Computed values

indium bismuthide (InBi), film, in (100) orientation,, thickness ≈ 7 Å, Sb substituted for the outermost Bi; DFT (PBE); electron work function 4.09 eV
ThGeTe (space group I4/mmm), (100) surface, 8.3 Å film; r²SCAN+SOC (remark: doubtful: the cells may differ in a second way, such as a distortion that only some of them made, so their differences needn't come from the stated change); electron work function 4.58 eV
(112̄0)-oriented TiTaCAl surface (space group R3m), 9.2-Å-thick slab; optB88-vdW; electron work function 3.85 eV
(001)-oriented rock-salt scandium nitride surface, 11.3-Å-thick slab; WC; electron work function 3.55 eV
(100)-oriented WTi surface (space group Cmmm), 6.3-Å-thick slab; DFT (PBEsol); electron work function 3.90 eV
indium antimonide (InSb), film, in (110) orientation,, thickness ≈ 9 Å, N substituted for the outermost Sb; DFT (PBE); electron work function 4.65 eV
CuSe (space group P63/mmc), (10-10) surface, 13.4 Å film; DFT (LDA); electron work function 5.69 eV
germanium telluride (GeTe) (space group P6₃/mmc), (101̄0) facet, 11.0-Å-thick slab; PW91; electron work function 4.45 eV; vs measured: GeTe (R3m): work function = 4.8 eV (2e+20 carriers per cm³, p-type, from Al-Al2O3-GeTe junction, tunnelling)
(111)-oriented MnBe₃ surface (space group Pm3̄m), 9.3-Å-thick slab; DFT (LDA) (remark: doubtful); electron work function 5.42 eV
(110)-oriented ScLuP₂ surface (space group P4/mmm), 10.9-Å-thick slab; LAK; electron work function 4.31 eV
fluorite-type CoSi2 (space group Fm-3m), (111) surface, 9.2 Å film; DFT (PBE); electron work function 5.18 eV; vs measured: CoSi2 (Fm-3m): work function = 4.4 eV (approximate mid-value of reported values)
(112̄0)-oriented Al₆Ag surface (space group R3̄), 3.8-Å-thick slab; DFT (LDA); electron work function 4.46 eV
(110)-oriented fcc aluminum surface, 5.6-Å-thick slab; DFT (PBE); electron work function 4.11 eV; vs measured: work function = 4.28 eV (fcc, (110) face)
(001)-oriented CrB-type nickel monoboride surface, 4.5-Å-thick slab; DFT (PBEsol); electron work function 5.37 eV
(110)-oriented Zr₂CO surface (space group P4/mmm), 4.6-Å-thick slab; DFT (PBE); electron work function 2.55 eV
niobium phosphide (NbP) (space group I4₁md), (110) facet, 8.2-Å-thick slab; WC; electron work function 3.99 eV